Computed values

In4Se3S (P3m1) | MACE-MPA-0+D3(BJ) (machine-learned potential) (remark: without LO-TO splitting) | highest-frequency Γ mode without LO–TO splitting 268 1/cm
Zr2FeCo3 (R-3m) | MACE-MPA-0 (machine-learned potential) | formation enthalpy -0.31 eV per atom
PdFe (R-3m) | SCAN | DOS within ~0.2 eV of EF 0.798 states/eV per atom | ⟨vF⟩ 4.205 10⁵ m/s | electron spin polarization in an energy window around EF -67.73 % | largest on-site spin moment 3.094 Bohr magnetons; vs experimental value: PdFe (P4/mmm): ordered moment 2.9 μB (for Fe, neutron diffraction)
TaCuIrCo (Pmmm) | PET-OMat-S (machine-learned potential) | isotropic shear modulus μ (Hill approximation) 108.4 GPa | isotropic Young's modulus in the Voigt–Reuss–Hill (VRH) scheme 282.1 GPa | VRH Poisson's ratio 0.301 | polycrystalline longitudinal sound velocity 5.020 km/s | isotropic aggregate VS 2.677 km/s | ΘD (elastic) 373.0 K
GeO2 (I41/amd) | LDA (remark: without LO-TO splitting) | highest-frequency Γ mode without LO–TO splitting 819 1/cm; vs experimental value: GeO2 (rutile-type, P42/mnm): highest zone-centre phonon 873 cm⁻¹ (300 K, micro-Raman spectroscopy)
SiGe (I-4m2) | PET-OMAD-S (machine-learned potential) (remark: without LO-TO splitting) | highest-frequency Γ mode without LO–TO splitting 467 1/cm; vs experimental value: Si0.5Ge0.5 (diamond-type random alloy, Fd-3m): highest zone-centre phonon 490 cm⁻¹ (film, 300 K, Raman scattering)
Y2Sc2AlInN6 (P2/m), (001) plane strained biaxially by -3% | GGA-PBEsol | volume 11.6 Å3/atom
Sr9Mg2Gd2Si10 (C2/m) | PBE+U | largest on-site spin moment 7.060 Bohr magnetons
CaC6 (Pm-3m), at the lattice parameters of CaB6 | GGA-PBEsol | DOS within ~0.2 eV of EF 0.543 states/eV per atom
rorisite (CaFCl) | HSE | calculated bandgap energy 7.26 eV
HfZrO4 (Pc) | BLYP | directionally averaged hole effective mass (harmonic mean) 1.880 m_0
BaSrZrTiO6 (Pmm2) | PET-OMAD-S+D3(BJ) (machine-learned potential) | volume 13.0 Å3/atom
Na3CuI4 (P-43m) | GGA-PBE | isotropic shear modulus μ (Hill approximation) 3.13 GPa | isotropic Young's modulus in the Voigt–Reuss–Hill (VRH) scheme 8.75 GPa | C11 17.30 GPa | C12 12.93 GPa | C44 3.98 GPa
VTi2NiSi4 (Pm) | PET-OMat-S (machine-learned potential) | formation enthalpy -0.45 eV per atom
InGa5N6 (R3), +1.6% biaxial strain parallel to (11-20), zero out-of-plane strain | GFN1-xTB (tight binding) | energy relative to the unstrained structure 4.746 meV per atom | mean biaxial stress (tension positive) 3.379 GPa
GaAlAs2 (Cm), uniaxial [100] strain of +1.5%, laterally clamped | HSE06@PBE | calculated bandgap energy 1.68 eV
FeCoB2 (P21/m), -0.75% uniaxial strain parallel to [010] | GGA-PBE | maximum first-shell bond length around boron 1.810 Å | avg. transverse strain εT 0.279 %
GaAl2Sb3 (P3m1), at 1 GPa | HSE06@PBE | calculated bandgap energy 1.22 eV
19H-SiC (P3m1), (11-20) plane strained biaxially by +1.5% | CHGNet 0.3.0+D3(BJ) (machine-learned potential) | energy relative to the unstrained structure 4.313 meV per atom | mean biaxial stress (tension positive) 4.552 GPa
Sr2TiGeO6 (Fm-3m) | GGA-PBEsol (remark: doubtful) | directionally averaged hole effective mass (harmonic mean) 1.054 m_0
Sr2ZrSnO6 (Pmm2) | rigid-ion Morse (force field) (remark: doubtful) | bulk modulus 168 GPa
Cs2S3 (Cmc21), [010], [001] shear strain component = +5.4% | PW91 | calculated smallest valence-to-conduction band gap at the same k-point 1.375 eV
SrC2 (C2/c), at the lattice parameters of CaC2 | PET-OMAD-S+D3(BJ) (machine-learned potential) (remark: without LO-TO splitting) | highest-frequency Γ mode without LO–TO splitting 1912 1/cm; vs experimental value: unstrained SrC2 (I4/mmm): highest zone-centre phonon 1850 cm⁻¹ (powder)
MoSnTe4 (P-6m2) | TPSS (remark: doubtful: it includes the strain energy of another functional's geometry) | formation enthalpy -0.09 eV per atom
zinc-blende GaP, (001) plane strained biaxially by +2.4% | HSE06@PBE | calculated bandgap energy 1.91 eV; vs experimental value: unstrained GaP (F-43m): band gap 2.24 eV (300 K)
CdMg4S5 (R3m) | GGA-PBEsol | directionally averaged hole effective mass (harmonic mean) 0.609 m_0
Pb2SnSe3 (I4/mmm), at 2 GPa | GGA-PBE | volume 28.0 Å3/atom
1T-WTe2 | WC (remark: doubtful: it includes the strain energy of another functional's geometry) | formation enthalpy 0.13 eV per atom; vs experimental value: WTe2 (Pmn21): formation enthalpy -38 kJ/mol (single crystal, 298.15 K, fluorine combustion calorimetry)
Cd5HgS3Se3 (P3m1) | r²SCAN | volume 27.2 Å3/atom
Ga3InN4 (I4/mmm) | PET-OMAD-S (machine-learned potential) | C44 163.9 GPa | VRH Poisson's ratio 0.256 | polycrystalline longitudinal sound velocity 6.944 km/s | isotropic aggregate VS 3.975 km/s | ΘD (elastic) 604.0 K
AgCu3O2 (R-3m) | GGA-PBE (remark: without LO-TO splitting) | highest-frequency Γ mode without LO–TO splitting 601 1/cm
CaH12O6Br2 (P321) | GGA-PBEsol | effective mass of electrons 0.40 m_0